DFT results

crystal & symmetry & case & method & result & measured \\
\hline
LuPd2Al & Pnma & - & DFT (r2SCAN) & formation energy -0.93 eV/atom & - \\
CsAuSb & Cmcm & - & DFT (r2SCAN) & computed least direct gap 1.43 eV & - \\
IrB & P63/mmc & (10-11) facet & DFT (r2SCAN) & work function 5.33 eV & - \\
calcite-type NiCO3 & - & - & r²SCAN+U & magnetic moment 0.00 μB/atom & - \\
CaTiF6 & Fm-3m & - & the Bethe-Salpeter equation (on r²SCAN's bands) & binding energy of the lowest singlet exciton by the Bethe-Salpeter equation 3.918 eV; height of the first bright exciton above the lowest singlet 1123 meV; total oscillator strength of the first bright exciton 3.60 per nm³; best-polarised oscillator strength of the first bright exciton 3.6 per nm³; height of the lowest singlet exciton above the lowest triplet 271.9 meV & - \\
Zr5Ir3 & P63/mcm & - & DFT (r2SCAN) & volume 19.3 Å³/atom & Zr5Ir3 (P6122): volume = 20.09 Å³/atom (diffraction) \\
LiBH4 & I-4 & - & DFT (r2SCAN) & magnetic moment 0.00 μB/atom & - \\
TlLuTa2O8 & C2 & - & DFT (r2SCAN) & density 9.93 g/cm³; energy above competing phases 39 meV/atom; cohesive energy 6.56 eV/atom & - \\